| Crystal | Symmetry | System | observed | Functional | Remark | Result |
|---|---|---|---|---|---|---|
| TiF2 | No. 160 | - | TiF2 (Fm-3m): volume 11.42 Å³/atom (diffraction) | vdW-DF3-opt2 | - | volume 11.5 Å³/atom |
| NaSrP | No. 189 | - | - | r2SCAN | - | mean electron mass 0.27 m_e |
| D019 MoCo3 | - | - | a = 5.125, c = 4.112 Å (diffraction) | r2SCAN | - | density 9.981 g/cm³; mean distance to the nearest neighbour 2.483 Å; lattice constant a 5.047 Å; lattice constant c 4.114 Å; mean distance from the Co site to its 12 nearest neighbours 2.519 Å |
| BaLaZn4 | No. 191 | - | - | HSE12 | - | density of states within about 0.4 eV of the Fermi level 0.623 states/eV per atom |
| LaCoNiB2 | No. 119 | - | - | HSE06 | - | elastic constant C33 207.3 GPa; elastic constant C44 78.52 GPa; Poisson's ratio (Hill average) 0.233; longitudinal speed of sound in a polycrystal 6.156 km/s; transverse speed of sound in a polycrystal 3.633 km/s; elastic Debye temperature 509.2 K |
| SrAgIn | No. 44 | - | - | MVS | - | density of states within about 0.2 eV of the Fermi level 0.475 states/eV per atom |
| ScPt2In | I-4m2 | - | - | MACE-MPA-0 (machine-learned potential) | - | lowest optical phonon at the zone centre (negative if imaginary) 73.14 cm⁻¹ |
| PbZn4SeTe4 | R3m | - | - | PET-OMat-S (machine-learned potential) | - | volume 31.2 Å³/atom |
| ordered ZnS0.25Te0.75 | No. 38 | - | - | Stillinger-Weber (force field) | without LO-TO splitting | top optical phonon 405 cm-1 |
| MgV2Rh3 | No. 123 | at the lattice parameters of MgTi2Rh3 | - | r2SCAN+rVV10 | - | net moment 0.51 μB/atom |
| SiH3Br | Cmc21 | at 1 GPa | - | MACE-MPA-0+D3(BJ) (machine-learned potential) | - | volume 15.7 Å³/atom |
| chalcopyrite AgGaS2 | - | uniaxially strained by -1.2% along [110] | unstrained AgGaS2 (I-42d): volume 21.30 Å³/atom (diffraction) | r2SCAN | - | volume 21.4 Å³/atom |
| Cs2RbTlCl4 | No. 139 | ε = +2% along [001], all other strain components zero | - | HSE06 | without LO-TO splitting | top optical phonon 124 cm-1 |
| CaBiPO6 | No. 149 | - | - | PBEsol | - | lowest optical phonon at the zone centre (negative if imaginary) 108.7 cm⁻¹; mean electronic relative permittivity 4.509; long-wavelength refractive index (mean over directions) 2.123; birefringence (extraordinary less ordinary index) -0.455 |
| NiPd5 | Cmmm | - | - | r2SCAN | doubtful: the run may have ended in a false, metastable or unconverged electronic or spin state | lowest optical phonon at the zone centre (negative if imaginary) -178.4 cm⁻¹ |
| Sr2Cu3Sn | R-3m | - | - | PBEsol | without LO-TO splitting | top optical phonon 169 cm-1 |
| Ga4P2AsSb | No. 111 | - | - | r2SCAN | - | volume 22.9 Å³/atom |
| NaInSe2 | P-3m1 | -2% biaxial strain in the (0001) plane | - | PBEsol | doubtful | mean electronic relative permittivity 7.663; long-wavelength refractive index (mean over directions) 2.768 |
| Cu3InFe2S6 | No. 5 | - | - | LDA | not the ground state; doubtful: it includes the strain energy of another functional's geometry | energy of formation -0.41 eV/atom |
| InSb2GaAlAs5 | No. 8 | - | - | PBEsol | - | energy of formation 0.01 eV/atom |
| GaAl3P3N | No. 25 | - | - | GFN1-xTB (tight binding) | - | volume 19.1 Å³/atom |
| BaSrHgP2 | No. 36 | - | - | HSE06 | - | theoretical band gap 1.03 eV |
| NiAs-type NbS | No. 194 | - | - | LDA | - | density of states within about 0.2 eV of the Fermi level 0.639 states/eV per atom; mean Fermi velocity 5.492 10⁵ m/s |
| trigonal Se | No. 152 | - | volume 27.10 Å³/atom (diffraction) | rVV10 | - | volume 26.8 Å³/atom |